Benchmark for CaAl4O7 (C2/c)

Thermal expansion at 300 K. Measurements give 5 10⁻⁶/K (273 to 1123 K). Calculations give 2.5 10⁻⁶/K with r2SCAN, 2.8 10⁻⁶/K with first-order quasi-harmonic phonons in HSE06 (with r2SCAN's k-mesh correction), 2.5 10⁻⁶/K with r2SCAN, quasi-harmonic to first order, 2.4 10⁻⁶/K with a learned potential, quasi-harmonic to first order, on a structure that the potential relaxed and DFT didn't and 2.8 10⁻⁶/K with fully quasi-harmonic phonons in HSE06 (with r2SCAN's k-mesh correction).

Volume. Measurements give 12.40 Å³/atom (diffraction). Calculations give 12.43 Å³/atom with PBE0, 12.58 Å³/atom with rev-vdW-DF2, 12.44 Å³/atom with PBEsol, 12.44 Å³/atom with HSE06, 12.58 Å³/atom with revTPSS, 12.34 Å³/atom with SCAN, 12.32 Å³/atom with r2SCAN+D4, 12.52 Å³/atom with AM05, 12.79 Å³/atom with SevenNet-0 (machine-learned potential), 12.05 Å³/atom with LDA, 12.44 Å³/atom with PET-OMATPES (a learned potential that was trained on r2SCAN), at its own relaxed structure and not DFT's, 12.77 Å³/atom with PBE, 12.33 Å³/atom with r2SCAN+rVV10 and 12.83 Å³/atom with MACE-MPA-0 (a learned potential that was trained on PBE), at its own relaxed structure and not DFT's.